Task: estimate the SCAN result for SmRh2 (space group Fd-3m).
Answer: volume 17.7 Å³ per atom
Measurements on SmRh2 (Fd-3m) find a volume of 17.86 Å³/atom (diffraction).

Q: What does evGW0 give for Li3N (space group P6/mmm) (on the r2SCAN structure)?
A: The calculated band gap is 2.45 eV.
In experiments on it, the band gap is 2.2 eV (300 K).

Q: What does optB86b-vdW give for Rh2 Si1 (space group #62)?
A: The net moment is 0.00 μB per atom.

Q: What does PBE+D3 give for B3 Ba6 Bi1 S12 (space group #14)?
A: The volume is 24.9 Å³ per atom.
When it is measured, the volume is 25.68 Å³/atom (293 K, diffraction).

Task: estimate the rev-vdW-DF2 result for stibnite Sb2S3.
Answer: volume 24.5 Å³ per atom
In the lab, Sb2S3 (Pnma) shows a volume of 24.25 Å³/atom (173 K, diffraction).

Task: estimate the G0W0@HSE06 result for Ag1 K2 S4 V1 (space group #70) (geometry optimized at the r²SCAN+rVV10 level).
Answer: calculated least direct gap 2.94 eV

Q: What does revTPSS give for CaTi2O4-type MgCr2O4?
A: The spin moment of Cr is 2.26 μB.
Measurements on MgCr2O4 (phase not stated) find an ordered moment of 2.63 μB (for Cr, 4.2 K).

Q: What does HSE06+D3 give for O3 Sm2 (space group #12) (remark: 4f levels left out)?
A: The calculated least direct gap is 5.48 eV.
When O3 Sm2 (B-form, C2/m) is measured, the optical gap is 5.04 eV (film, 298 K, UV absorption edge).

Task: estimate the r²SCANh result for Ga4 S7 Sn1 (space group #7) (at the r2SCAN geometry).
Answer: calculated least direct gap 3.51 eV
Experimentally, Ga4 S7 Sn1 (Pc) has a band gap of 3.1 eV.

Task: estimate the hybrid DFT (HSE06) result for Ga4 Se7 Sn1 (space group #7) (geometry optimized at the r²SCAN+rVV10 level).
Answer: calculated least direct gap 2.72 eV
In experiments on it, the band gap is 2.55 eV (monoclinic, single crystal).

Task: estimate the DFT (r2SCAN) result for orthorhombic bixbyite Mn2O3.
Answer: energy of formation -2.08 eV per atom
Experiment gives it a formation enthalpy of -958 kJ/mol (orthorhombic).

Q: What does SCAN give for antifluorite Na2Se?
A: The lattice constant a is 6.739 Å.
When it is measured, a = 6.81 Å (fluorite, X-ray diffraction).

Q: What does rev-vdW-DF2 give for EuGa2Se4 (space group Fddd)?
A: The energy of formation is -1.03 eV per atom.

Task: estimate the optB86b-vdW result for bertrandite Be4Si2O7(OH)2.
Answer: bulk modulus 72 GPa
Experiment gives it a bulk modulus of 72 GPa (bertrandite, high-pressure X-ray diffraction).

Task: estimate the optB86b-vdW result for cubic RbCaF3.
Answer: lattice constant a 4.455 Å
In the lab, RbCaF3 (Pm-3m) shows a = 4.452 Å.

Task: estimate the revPBE result for Ge2 Na2 S6 Zn1 (space group #9) (remark: it relaxed far from the starting structure).
Answer: lattice constant a 7.682 Å, lattice constant b 12.709 Å, lattice constant c 12.054 Å and cell angle β 104.22 degrees

Task: estimate the r²SCAN+D4 result for Cs2MgSn3Se8 (space group P212121).
Answer: energy of formation -0.88 eV per atom

Task: estimate the revPBE+D3 result for MgBr2 (space group P-3m1).
Answer: energy of formation -1.53 eV per atom
In the lab, it shows a formation enthalpy of -524.2 kJ/mol (powder, 298 K, solution calorimetry).

Q: What does DFT (LDA) give for tetragonal Na3PS4 (space group P-421c)?
A: The calculated band gap is 1.96 eV.
Experiment gives it a band gap of 4.05 eV (powder, UV-vis diffuse reflectance).

Task: estimate the revPBE result for franklinite (ZnFe2O4).
Answer: volume 11.2 Å³ per atom
In experiments on ZnFe2O4 (Fd-3m), the volume is 10.74 Å³/atom (diffraction).

Task: estimate the r²SCANh result for gamma-Ag2WO4 (space group #227) (at the r2SCAN geometry).
Answer: calculated band gap 3.00 eV
In the lab, it shows a band gap of 3.21 eV (powder, diffuse reflectance).

Q: What does optB88-vdW give for Co1 P1 (space group #62)?
A: The volume is 11.6 Å³ per atom.
As measured, it has a volume of 11.66 Å³/atom (diffraction).

Q: What does DFT (r2SCAN) give for N3 P1 Zn2 (space group #36)?
A: The lattice constant a is 9.332 Å, the lattice constant b is 5.450 Å and the lattice constant c is 4.933 Å.
In the lab, it shows a = 9.418, b = 5.44, c = 4.948 Å (powder X-ray diffraction, on the paper's own axes).

Q: What does rVV10 give for RbAuI3 (space group C2/m)?
A: The lattice constant a is 13.252 Å, the lattice constant b is 7.966 Å, the lattice constant c is 8.770 Å and the cell angle β is 118.00 degrees.
As measured, it has a = 13.447, b = 7.873, c = 8.767 Å (single crystal, 200 K, single-crystal X-ray diffraction, on the paper's own axes).

Q: What does vdW-DF3-opt2 give for half-Heusler GdPdBi?
A: The bulk modulus is 81 GPa.

Q: What does rVV10 give for CsCl-type CoAl?
A: The net moment is 0.00 μB per atom.

Q: What does r²SCAN0 give for H3 In1 O3 (space group #148)?
A: The volume is 8.9 Å³ per atom.

Q: What does DFT (r2SCAN) give for Ni1 P1 S3 (space group #12) (remark: in its own antiferromagnetic order)?
A: The net moment is 0.00 μB per atom.

Q: What does PBE0 give for rock-salt RbCl (space group Fm-3m)?
A: The elastic constant C33 is 34.2 GPa, the elastic constant C44 is 5.3 GPa and the elastic constant C66 is 5.3 GPa.
Experiment gives RbCl (Fm-3m) a C44 of 4.753 GPa (NaCl type, single crystal, 298 K).

Q: What does hybrid DFT (HSE06) give for rock-salt SrSe?
A: The lattice constant a is 6.272 Å.
In the lab, it shows a = 6.237 Å.

Q: What does DFT-PBEsol give for O2 Th1 (space group #225)?
A: The lattice constant a is 5.563 Å.
Experimentally, O2 Th1 (Fm-3m) has a = 5.597 Å (cubic).

Task: estimate the DFT-PBE result for C14 ScFe2 (space group P63/mmc).
Answer: energy of formation -0.26 eV per atom